DFT results

[r²SCAN+rVV10] Ca2 Sb2 Sr1 [P-3m1]: density-of-states mass of the electrons = 1.48 mₑ, electron mass in the lightest direction = 0.57 mₑ, electron mass in the heaviest direction = 0.98 mₑ, electrons' distance to the next band at their edge = 1.12 eV, density-of-states mass of the holes = 0.94 mₑ, hole mass in the lightest direction = 0.28 mₑ
[r²SCAN+U+rVV10] Cr1 In1 O3 [R3c]: density-of-states mass of the electrons = 0.25 mₑ, electrons' least distance to the next band, among the states near their edge = 0.46 eV, electron mass in the lightest direction = 0.39 mₑ, electron mass in the heaviest direction = 0.42 mₑ, electrons' distance to the next band at their edge = 0.57 eV, density-of-states mass of the holes = 5.50 mₑ
[DFT-r2SCAN] As2 Cu1 Li3 Mn1 [Pmm2]: density-of-states mass of the electrons = 2.59 mₑ, electron mass in the lightest direction = 1.18 mₑ, electron mass in the heaviest direction = 3.27 mₑ, electrons' distance to the next band at their edge = 0.23 eV, density-of-states mass of the holes = 1.00 mₑ, hole mass in the lightest direction = 0.33 mₑ
[DFT-r2SCAN] Br1 Se3 Y2 [C2/m]: density-of-states mass of the electrons = 3.08 mₑ, electron mass in the lightest direction = 0.19 mₑ, electrons' distance to the next band at their edge = 2.27 eV, density-of-states mass of the holes = 1.42 mₑ, hole mass in the lightest direction = 0.35 mₑ, holes' distance to the next band at their edge = 0.18 eV
[r²SCAN+rVV10] O5 Sb1 V1 [P21/m]: density-of-states mass of the electrons = 7.07 mₑ, electron mass in the lightest direction = 2.97 mₑ, electron mass in the heaviest direction = 19.36 mₑ, electrons' distance to the next band at their edge = 0.16 eV, density-of-states mass of the holes = 10.31 mₑ, hole mass in the lightest direction = 2.19 mₑ
[DFT-r2SCAN] K2O2 [Cmce]: density-of-states mass of the electrons = 1.83 mₑ, electron mass in the lightest direction = 0.75 mₑ, electron mass in the heaviest direction = 1.95 mₑ, electrons' distance to the next band at their edge = 1.56 eV, density-of-states mass of the holes = 9.16 mₑ, hole mass in the lightest direction = 6.39 mₑ
[r²SCAN+rVV10] Br1 Cs1 Ge1 I2 [Pm]: density-of-states mass of the electrons = 0.36 mₑ, electron mass in the lightest direction = 0.07 mₑ, electron mass in the heaviest direction = 1.06 mₑ, electrons' distance to the next band at their edge = 0.12 eV, density-of-states mass of the holes = 0.11 mₑ, hole mass in the lightest direction = 0.07 mₑ
[r²SCAN+rVV10] Na2CuP [Cmcm]: density-of-states mass of the electrons = 0.44 mₑ, electron mass in the lightest direction = 0.11 mₑ, electron mass in the heaviest direction = 1.00 mₑ, electrons' distance to the next band at their edge = 0.18 eV, density-of-states mass of the holes = 1.05 mₑ, hole mass in the lightest direction = 0.38 mₑ
[r²SCAN+rVV10] H7 P1 Si7 [Pm]: density-of-states mass of the electrons = 1.83 mₑ, electron mass in the lightest direction = 0.14 mₑ, electron mass in the heaviest direction = 9.51 mₑ, electrons' distance to the next band at their edge = 0.85 eV, density-of-states mass of the holes = 1.13 mₑ, hole mass in the lightest direction = 0.15 mₑ
[DFT-r2SCAN] O5 Sb1 Tl5 [Cmc21]: density-of-states mass of the electrons = 0.95 mₑ, electron mass in the lightest direction = 0.66 mₑ, electron mass in the heaviest direction = 1.64 mₑ, electrons' distance to the next band at their edge = 0.39 eV, density-of-states mass of the holes = 3.00 mₑ, hole mass in the lightest direction = 1.67 mₑ
[r²SCAN+rVV10] Ga1 S2 Y1 [R-3m]: density-of-states mass of the electrons = 1.87 mₑ, electron mass in the lightest direction = 0.51 mₑ, electron mass in the heaviest direction = 1.66 mₑ, electrons' distance to the next band at their edge = 0.75 eV, density-of-states mass of the holes = 0.28 mₑ, hole mass in the lightest direction = 0.21 mₑ
[r²SCAN+D4] ordered W0.5Mo0.5O3 [Pm]: density-of-states mass of the electrons = 2.13 mₑ, electrons' least distance to the next band, among the states near their edge = 0.34 eV, electron mass in the lightest direction = 0.48 mₑ, electrons' distance to the next band at their edge = 0.35 eV, density-of-states mass of the holes = 4.34 mₑ, holes' least distance to the next band, among the states near their edge = 0.02 eV
[DFT-r2SCAN] Bi1 Br1 S1 [Pnma]: density-of-states mass of the electrons = 1.73 mₑ, electron mass in the lightest direction in r2SCAN = 0.30 mₑ, electron mass in the heaviest direction = 1.71 mₑ, electrons' distance to the next band at their edge = 0.18 eV, density-of-states mass of the holes = 2.41 mₑ, hole mass in the lightest direction = 1.72 mₑ
[DFT-r2SCAN] LiTiON [Pmmn]: density-of-states mass of the electrons = 1.33 mₑ, electron mass in the lightest direction = 0.16 mₑ, electrons' distance to the next band at their edge = 2.52 eV, density-of-states mass of the holes = 1.20 mₑ, hole mass in the lightest direction = 0.17 mₑ, holes' distance to the next band at their edge = 1.03 eV
[DFT-r2SCAN] Cd2 O4 Sn1 [Pbam]: density-of-states mass of the electrons = 0.18 mₑ, electron mass in the lightest direction = 0.18 mₑ, electron mass in the heaviest direction = 0.20 mₑ, electrons' distance to the next band at their edge = 3.21 eV, density-of-states mass of the holes = 7.43 mₑ, hole mass in the lightest direction = 1.75 mₑ; vs measured: Cd2 O4 Sn1 (Fd-3m): electron mass 0.22 m_e (film, method of four coefficients)
[DFT-r2SCAN] Ga2 In1 Lu1 O6 [Ibca]: density-of-states mass of the electrons = 0.30 mₑ, electron mass in the lightest direction = 0.29 mₑ, electron mass in the heaviest direction = 0.31 mₑ, electrons' distance to the next band at their edge = 2.02 eV, density-of-states mass of the holes = 3.72 mₑ, hole mass in the lightest direction = 3.51 mₑ
[r²SCAN+rVV10] Cd1 O3 Zr1 [R-3]: density-of-states mass of the electrons = 0.56 mₑ, electron mass in the lightest direction = 0.41 mₑ, electron mass in the heaviest direction = 0.69 mₑ, electrons' distance to the next band at their edge = 1.79 eV, density-of-states mass of the holes = 10.44 mₑ, hole mass in the lightest direction = 1.83 mₑ
[r²SCAN+rVV10] Se1 Si1 Te1 [I212121]: density-of-states mass of the electrons = 0.61 mₑ, electron mass in the lightest direction = 0.35 mₑ, electron mass in the heaviest direction = 1.25 mₑ, electrons' distance to the next band at their edge = 0.59 eV, density-of-states mass of the holes = 1.66 mₑ, hole mass in the lightest direction = 0.73 mₑ
[r²SCAN+rVV10] chalcopyrite AgAlSe2 [I-42d]: density-of-states mass of the electrons = 0.17 mₑ, electron mass in the lightest direction = 0.16 mₑ, electron mass in the heaviest direction = 0.17 mₑ, electrons' distance to the next band at their edge = 1.01 eV, density-of-states mass of the holes = 1.43 mₑ, hole mass in the lightest direction = 0.84 mₑ
[DFT-r2SCAN] Se2S [P3m1]: density-of-states mass of the electrons = 0.14 mₑ, electron mass in the lightest direction = 0.11 mₑ, electron mass in the heaviest direction = 0.28 mₑ, electrons' distance to the next band at their edge = 0.57 eV, density-of-states mass of the holes = 1.84 mₑ, hole mass in the lightest direction = 0.35 mₑ
[r²SCAN+D4] AlGeTe3 [P-1]: density-of-states mass of the electrons = 0.70 mₑ, electrons' least distance to the next band, among the states near their edge = 0.73 eV, electron mass in the lightest direction = 0.23 mₑ, electron mass in the heaviest direction = 0.89 mₑ, electrons' distance to the next band at their edge = 0.90 eV, density-of-states mass of the holes = 1.99 mₑ
[r²SCAN+rVV10] Ge1 H2 Na1 O1 [R-3m]: density-of-states mass of the electrons = 0.31 mₑ, electron mass in the lightest direction = 0.07 mₑ, electron mass in the heaviest direction = 17.72 mₑ, electrons' distance to the next band at their edge = 2.55 eV, density-of-states mass of the holes = 1.74 mₑ, hole mass in the lightest direction = 0.28 mₑ
[r²SCAN+D4] tetragonal AgI [P4/nmm]: density-of-states mass of the electrons = 0.25 mₑ, electrons' least distance to the next band, among the states near their edge = 2.47 eV, electron mass in the lightest direction = 0.25 mₑ, electron mass in the heaviest direction = 0.27 mₑ, electrons' distance to the next band at their edge = 2.57 eV, density-of-states mass of the holes = 1.55 mₑ; vs measured: AgI (phase not stated): electron mass 0.53 m_e (weighted average over directions)
[r²SCAN+rVV10] Al2 Te5 [C2/m]: density-of-states mass of the electrons = 0.61 mₑ, electron mass in the lightest direction = 0.29 mₑ, electron mass in the heaviest direction = 2.00 mₑ, electrons' distance to the next band at their edge = 0.55 eV, density-of-states mass of the holes = 1.28 mₑ, hole mass in the lightest direction = 0.27 mₑ